Computed values

With DFT (r2SCAN), we obtain for Mg1 N1 V3 [Pm-3m, no. 221] a volumetric mass density of 5.034 g/cc, a mean nearest-neighbour distance of 2.155 angstrom, an a-axis lattice constant of 3.980 angstrom and an average of the 2 shortest interatomic distances from the V site of 1.990 angstrom.
Calculations on N1 Pt1 Ti3 [Pmmm, no. 47] with DFT (r2SCAN) yield a volumetric mass density of 8.654 g/cc, a mean nearest-neighbour distance of 2.199 angstrom, an a-axis lattice constant of 2.919 angstrom, a b-axis lattice constant of 3.987 angstrom, a c-axis length of 5.816 angstrom and an average of the 2 shortest interatomic distances from the Ti site of 2.050 angstrom.
With DFT (r2SCAN), we obtain for Al3 In3 P1 Sb5 [P3m1, no. 156] a volumetric mass density of 4.814 g/cc, a mean nearest-neighbour distance of 2.644 angstrom, an a-axis lattice constant of 4.411 angstrom, a c-axis length of 21.80 angstrom and an average of the 4 shortest interatomic distances from the Sb site of 2.736 angstrom.
Calculations on Ga1 Na1 Se2 [I-42d, no. 122] with DFT (r2SCAN) yield a volumetric mass density of 3.940 g/cc, a mean nearest-neighbour distance of 2.531 angstrom, an a-axis lattice constant of 6.635 angstrom, a c-axis length of 9.600 angstrom and an average nearest-neighbor distance around Ga (CN = 4) of 2.409 angstrom.
With DFT (r2SCAN), we obtain for La1 Lu1 O3 [Pmn21, no. 31] a volumetric mass density of 8.623 g/cc, a mean nearest-neighbour distance of 2.274 angstrom, an a-axis lattice constant of 3.403 angstrom, a b-axis lattice constant of 6.097 angstrom, a c-axis length of 13.43 angstrom and an average nearest-neighbor distance around La (CN = 6) of 2.466 angstrom.
Calculations on C4 Ge1 Pb5 [I-4m2, no. 119] with DFT (r2SCAN) yield a volumetric mass density of 9.075 g/cc, a mean nearest-neighbour distance of 2.360 angstrom, an a-axis lattice constant of 3.844 angstrom, a c-axis length of 28.65 angstrom and an average first-shell bond length around the Pb site of 2.325 angstrom.
Calculations on Ag2 Si1 Te3 [C2/c, no. 15] with hybrid DFT (HSE06) yield a volumetric mass density of 5.412 g/cc, a mean nearest-neighbour distance of 2.604 angstrom, an a-axis lattice constant of 12.54 angstrom, a b-axis lattice constant of 8.127 angstrom, a c-axis length of 7.617 angstrom and a lattice angle β of the conventional cell of 97.83 degrees.
With DFT (r2SCAN), we obtain for Ge1 La1 Rh1 [I41md, no. 109] a volumetric mass density of 7.688 g/cc, a mean nearest-neighbour distance of 2.663 angstrom, an a-axis lattice constant of 4.384 angstrom, a c-axis length of 14.14 angstrom and an average of the 3 shortest interatomic distances from the Rh site of 2.447 angstrom.
Calculations on Fe6 Hf2 Ta3 Zr1 [Cmmm, no. 65] with DFT (r2SCAN) yield a volumetric mass density of 12.20 g/cc, a mean nearest-neighbour distance of 2.660 angstrom, an a-axis lattice constant of 4.379 angstrom, a b-axis lattice constant of 13.14 angstrom, a c-axis length of 6.271 angstrom and an average of the 14 shortest interatomic distances from the Fe site of 2.872 angstrom.
Calculations on S1 W1 [I41md, no. 109] with DFT (r2SCAN) yield a volumetric mass density of 12.42 g/cc, a mean nearest-neighbour distance of 2.449 angstrom, an a-axis lattice constant of 3.215 angstrom, a c-axis length of 11.17 angstrom and an average of the 6 shortest interatomic distances from the W site of 2.457 angstrom.
Calculations on ordered Cd0.25Zn0.75Te [P-43m, no. 215] with DFT (r2SCAN) yield a volumetric mass density of 5.636 g/cc, a mean nearest-neighbour distance of 2.680 angstrom, an a-axis lattice constant of 6.226 angstrom and an average of the 4 shortest interatomic distances from the Cd site of 2.800 angstrom.
With DFT (r2SCAN), we obtain for Ga3 Ni1 Sc2 [P3m1, no. 156] a volumetric mass density of 5.839 g/cc, a mean nearest-neighbour distance of 2.575 angstrom, an a-axis lattice constant of 4.172 angstrom, a c-axis length of 6.751 angstrom and an average of the 10 shortest interatomic distances from the Ni site of 2.725 angstrom.
With DFT (r2SCAN), we obtain for scheelite-type YVO4 [I41/a] a volumetric mass density of 4.770 g/cc, a mean nearest-neighbour distance of 1.832 angstrom, an a-axis lattice constant of 5.034 angstrom, a c-axis length of 11.20 angstrom and an average nearest-neighbor distance around Y (CN = 8) of 2.368 angstrom. Measurements on it find a = 5.032, c = 11.233 Å (powder, synchrotron X-ray diffraction). Measurements on YVO4 (I41/amd) find a density of 4.22 g/cm³ (298 K).
Calculations on Al4 As3 N1 [Amm2, no. 38] with DFT (r2SCAN) yield a volumetric mass density of 3.753 g/cc, a mean nearest-neighbour distance of 2.189 angstrom, an a-axis lattice constant of 3.784 angstrom, a b-axis lattice constant of 7.602 angstrom, a c-axis length of 10.66 angstrom and an average first-shell bond length around the Al site of 2.216 angstrom.
With DFT (r2SCAN), we obtain for Pb5GeSe6 [C2/m] a volumetric mass density of 7.739 g/cc, a mean nearest-neighbour distance of 2.962 angstrom, an a-axis lattice constant of 7.476 angstrom, a b-axis lattice constant of 12.91 angstrom, a c-axis length of 7.459 angstrom and a lattice angle β of the conventional cell of 109.4 degrees.
With DFT (r2SCAN), we obtain for ordered Ta0.5Nb1.5Ni [Fmm2, no. 42] a volumetric mass density of 10.27 g/cc, a mean nearest-neighbour distance of 2.563 angstrom, an a-axis lattice constant of 4.853 angstrom, a b-axis lattice constant of 8.723 angstrom, a c-axis length of 8.816 angstrom and an average nearest-neighbor distance around Ta (CN = 15) of 2.987 angstrom.
Calculations on Bi1 Ga1 In1 N1 [Pm, no. 6] with DFT (PBEsol) yield a volumetric mass density of 7.966 g/cc, a mean nearest-neighbour distance of 2.240 angstrom, an a-axis lattice constant of 5.732 angstrom, a b-axis lattice constant of 3.306 angstrom, a c-axis length of 9.119 angstrom and a lattice angle β of the conventional cell of 100.6 degrees.
Calculations on Cs2KAlCl6 [Fm-3m] with DFT (r2SCAN) yield a volumetric mass density of 2.999 g/cc, a mean nearest-neighbour distance of 2.690 angstrom, an a-axis lattice constant of 10.64 angstrom and an average of the 6 shortest interatomic distances from the Al site of 2.337 angstrom.
With DFT (r2SCAN), we obtain for CsRbScInO4 [P2/m] a volumetric mass density of 5.771 g/cc, a mean nearest-neighbour distance of 2.377 angstrom, an a-axis lattice constant of 5.778 angstrom, a b-axis lattice constant of 3.338 angstrom, a c-axis length of 6.892 angstrom and a lattice angle β of the conventional cell of 106.8 degrees.
Calculations on Ge3 S4 Se2 [P3m1, no. 156] with r²SCAN+D3(BJ) yield a volumetric mass density of 4.481 g/cc, a mean nearest-neighbour distance of 2.445 angstrom, an a-axis lattice constant of 3.471 angstrom, a c-axis length of 17.90 angstrom and an average of the 6 shortest interatomic distances from the Ge site of 2.454 angstrom.
With DFT (r2SCAN), we obtain for Al2 Mn3 Nb1 [P4/mmm, no. 123] a volumetric mass density of 5.779 g/cc, a mean nearest-neighbour distance of 2.683 angstrom, an a-axis lattice constant of 3.176 angstrom, a c-axis length of 8.877 angstrom and an average of the 14 shortest interatomic distances from the Nb site of 2.870 angstrom.
Calculations on ordered Cs0.5Rb1.5Te [P-4m2, no. 115] with hybrid DFT (HSE06) yield a volumetric mass density of 3.290 g/cc, a mean nearest-neighbour distance of 3.741 angstrom, an a-axis lattice constant of 6.127 angstrom, a c-axis length of 8.665 angstrom and an average of the 8 shortest interatomic distances from the Te site of 3.752 angstrom.
Calculations on C1 N1 Ti2 [Pnnm, no. 58] with DFT (r2SCAN) yield a volumetric mass density of 5.129 g/cc, a mean nearest-neighbour distance of 2.129 angstrom, an a-axis lattice constant of 5.126 angstrom, a b-axis lattice constant of 5.166 angstrom, a c-axis length of 2.977 angstrom and an average of the 6 shortest interatomic distances from the Ti site of 2.145 angstrom.
With DFT (r2SCAN), we obtain for ordered PdIn0.5Al0.5 [Fm-3m, no. 225] a volumetric mass density of 9.267 g/cc, a mean nearest-neighbour distance of 2.743 angstrom, an a-axis lattice constant of 6.335 angstrom and a d_min(Pd–any atom) of 2.743 angstrom.
Calculations on Mo1 Nb4 Ta2 W5 [Cm, no. 8] with DFT (r2SCAN) yield a volumetric mass density of 14.45 g/cc, a mean nearest-neighbour distance of 2.778 angstrom, an a-axis lattice constant of 5.606 angstrom, a b-axis lattice constant of 9.087 angstrom, a c-axis length of 8.370 angstrom and a lattice angle β of the conventional cell of 109.6 degrees.
Calculations on ordered LiIn0.5Al0.5SSe [C2, no. 5] with hybrid DFT (HSE06) yield a volumetric mass density of 3.423 g/cc, a mean nearest-neighbour distance of 2.373 angstrom, an a-axis lattice constant of 8.166 angstrom, a b-axis lattice constant of 10.97 angstrom, a c-axis length of 5.725 angstrom and a lattice angle β of the conventional cell of 134.4 degrees.
With rVV10, we obtain for Ga2 S4 Zn1 [C2/m, no. 12] a volumetric mass density of 3.759 g/cc, a mean nearest-neighbour distance of 2.312 angstrom, an a-axis lattice constant of 6.467 angstrom, a b-axis lattice constant of 3.734 angstrom, a c-axis length of 12.19 angstrom and a lattice angle β of the conventional cell of 90.04 degrees. Experimentally, Ga2 S4 Zn1 (defect chalcopyrite, I-4) has a density of 3.8 g/cm³ (structure uncertain).
With DFT (r2SCAN), we obtain for NaAu3ZrSe4 [P-43m] a volumetric mass density of 7.007 g/cc, a mean nearest-neighbour distance of 2.626 angstrom, an a-axis lattice constant of 6.231 angstrom and an average of the 4 shortest interatomic distances from the Au site of 2.657 angstrom.
Calculations on defect chalcopyrite HgGa2S4 [I-4] with DFT (r2SCAN) yield a volumetric mass density of 4.857 g/cc, a mean nearest-neighbour distance of 2.327 angstrom, an a-axis lattice constant of 5.586 angstrom, a c-axis length of 10.26 angstrom and an average of the 4 shortest interatomic distances from the Hg site of 2.564 angstrom. Experiment gives it a density of 5 g/cm³ (defect chalcopyrite) and a = 5.49 Å.
Calculations on Li2 P2 Rb2 Sr1 [R-3m, no. 166] with DFT (r2SCAN) yield a volumetric mass density of 2.341 g/cc, a mean nearest-neighbour distance of 2.921 angstrom, an a-axis lattice constant of 4.527 angstrom, a c-axis length of 40.09 angstrom and an average of the 11 shortest interatomic distances from the Rb site of 3.884 angstrom.
With DFT (r2SCAN), we obtain for As1 Mg1 P1 Si1 [I212121, no. 24] a volumetric mass density of 2.984 g/cc, a mean nearest-neighbour distance of 2.357 angstrom, an a-axis lattice constant of 5.771 angstrom, a b-axis lattice constant of 5.848 angstrom, a c-axis length of 10.44 angstrom and an average nearest-neighbor distance around P (CN = 2) of 2.260 angstrom.
With DFT (r2SCAN), we obtain for Au1 Ba1 Ge2 [R-3m, no. 166] a volumetric mass density of 8.033 g/cc, a mean nearest-neighbour distance of 2.820 angstrom, an a-axis lattice constant of 4.345 angstrom, a c-axis length of 18.18 angstrom and an average of the 6 shortest interatomic distances from the Au site of 2.657 angstrom.